Simulation summary

CsMnSb (cesium manganese antimonide) (P4/nmm); r2SCAN; largest spin moment on one atom: 4.113 μB [lab value: ordered moment 4.31 μB (powder, for Mn, 10 K, neutron diffraction)]
Ta10NbV intermetallic (C2/m); PBE; density of states within about 0.4 eV of the Fermi level: 1.336 states/eV per atom
MgZn5O6 (magnesium zinc oxide) (P3m1), neutral oxygen-site vacancy (V_O) (site 1 of 6), 36-atom simulation cell; PBE; mean outward shift of the defect site's first shell of neighbours: -0.205 Å; largest shift of a host atom: 0.279 Å
FePtNi intermetallic (P3m1), copper replacing platinum (Cu_Pt), 11.1% Cu substitution; PBEsol; density of states within about 0.4 eV of the Fermi level: 0.988 states/eV per atom; spin polarisation near the Fermi level: -48.21 %; net spin moment of the cell: 32.84 μB; largest spin moment on one atom: 2.754 μB
Ca2F3Br (R3m); PBE; volume: 18.6 Å³ per atom
geversite (PtSb2), (001)-oriented surface, thickness t = 9.8 Å; r2SCAN; density of states within about 0.2 eV of the Fermi level: 0.301 states/eV per atom
BiRuO3 (bismuth ruthenium oxide) (R3c), neutral oxygen-site vacancy (V_O), 30-atom simulation cell; PBE; mean outward shift of the defect site's first shell of neighbours: -0.118 Å; largest shift of a host atom: 0.429 Å
TiTaNb2N4 (titanium tantalum niobium nitride) (P3m1); r2SCAN; density of states within about 0.4 eV of the Fermi level: 0.292 states/eV per atom
CdHfO3 (cadmium hafnium oxide) (R3c); r2SCANh; theoretical smallest direct gap: 3.964 eV
Bi6Te5SSe3, 2D form; r2SCAN+D3(BJ) (remark: doubtful); ionization potential: 6.21 eV
NaCuAs (sodium copper arsenide) (P6_3/mmc), neutral arsenic-site vacancy (V_As), 24 atoms per supercell, pure elements as reference; PBE (remark: doubtful: the cell, or its vacuum, may be too small for this result); defect formation energy: 1.35 eV
LiNbO3-type LiTaO3; PBE (remark: doubtful: it includes the strain energy of another functional's geometry); energy of formation: -2.70 eV per atom [lab value: formation enthalpy -1419.2 kJ/mol (hexagonal, 298 K)]
MoGeSi (I4mm); LDA; density of states within about 0.4 eV of the Fermi level: 0.181 states/eV per atom
InGaPAs (Pmn21); HSE06@PBE; theoretical smallest direct gap: 0.929 eV
CdO (cadmium oxide) (Fm-3m), (001)-oriented surface, thickness t = 14.1 Å; LDA; surface energy: 0.85 J/m² [lab value: CdO (Fm-3m): mean surface energy 0.5 J/m² (rough surface enthalpy from heat of dissolution of powder, heat of solution calorimetry)]
Hf2TiSe6 (hafnium titanium selenide) (C2/m), neutral titanium antisite on the hafnium site (Ti_Hf), 27-atom simulation cell; rev-vdW-DF2; density of states within about 0.4 eV of the Fermi level: 0.274 states/eV per atom
RbMnSb (rubidium manganese antimonide) (P4/nmm), zinc replacing manganese (Zn_Mn), at a (001) biaxial strain of -1.5% (ordered structure's axes), site fraction 1/8; BLYP (remark: doubtful: it includes the strain energy of another functional's geometry); substitution energy: -0.05 eV
TiNbO4 (titanium niobium oxide) (P2_1/c); PBE (remark: doubtful); density of states within about 0.4 eV of the Fermi level: 0.538 states/eV per atom; largest spin moment on one atom: 0.001 μB; spin polarisation near the Fermi level: 22.79 %
Nb3Al8 intermetallic (C2/m); PBE (remark: without LO-TO splitting); top optical phonon: 344 cm⁻¹
SnGeO4 (Cmmm), (010)-oriented surface, thickness t = 10.0 Å; rigid-ion Morse (force field); surface energy: 1.95 J/m²
Hf3SnSi2Ge2O16 (Pmm2); MACE-MPA-0 (machine-learned potential); bulk modulus: 213 GPa
Rb2Sn2Cl5Br (Cmmm); PBEsol; mean electron mass: 0.19 electron masses
SiO2 (Pna2_1), (100)-oriented surface, thickness t = 5.1 Å; PBE; theoretical band gap: 5.50 eV [lab value: bulk SiO2 (amorphous, fused silica): band gap 8.9 eV]
Si4Sn3Ge (Pm); GFN1-xTB (tight binding); volume: 25.8 Å³ per atom
ScInN2 (scandium indium nitride) (P3m1), neutral indium-site vacancy (V_In) (site 2 of 3), 36-atom simulation cell; r2SCAN (remark: doubtful: the moment doesn't fit the electron count, so bands are partly filled on this k-mesh); net spin moment of the cell: 1.224 μB; largest spin moment on one atom: 0.111 μB
Al2B2P3N (Imm2); PBE+D3(BJ); energy of formation: -0.25 eV per atom
rhombohedral K2Sn2O3; GW (G₀W₀@PBE); theoretical band gap: 1.74 eV
Al, neutral vacancy (V_Al), 27 atoms per supercell, pure elements as reference; MEAM (force field); defect formation energy: 0.69 eV [lab value: Al (Fm-3m): vacancy formation energy 0.66 eV (by positron annihilation)]
Ni2GaAs (Pmc21), (010) surface, 17.0 Å film; PBEsol; work function: 4.62 eV
SrTe2 (strontium telluride) (Pa-3), (001)-oriented surface, thickness t = 7.9 Å; PBE; surface energy: 0.21 J/m²
TiTaRu2 (P4/mmm), neutral Ta vacancy, 32-atom cell, from the pure elements; r2SCAN (remark: doubtful: it includes the strain energy of another functional's geometry); defect formation energy: 0.73 eV
Ga5NP3As (Imm2); r2SCAN0; theoretical band gap: 2.14 eV